Computed values

[HSE06] chalcopyrite copper gallium ditelluride, Ag-for-Cu substitution (Ag_Cu), 10% Ag-doped: calculated widest gap near the Fermi level = 1.300 eV, calculated gap between filled and empty levels = 1.300 eV [experiment: undoped CuGaTe2 (I-42d): band gap = 1.24 eV (at about 300 K)]